Computed values

We ran r²SCAN+D3(BJ) on C5H4N2O3S2 [P-1, triclinic] and found that its length of lattice vector a is 5.737 Å, its lattice constant b is 7.319 Å, its unit-cell parameter c is 9.012 Å, its D_calc is 1.965 g/cm^3, its average nearest-neighbor distance ⟨dNN⟩ is 1.232 Å and its distance from sulfur to the closest atom in its first coordination shell is 1.734 Å. In experiments on it, a = 5.833, b = 7.459, c = 9.197 Å (293 K, X-ray diffraction, on the paper's own axes).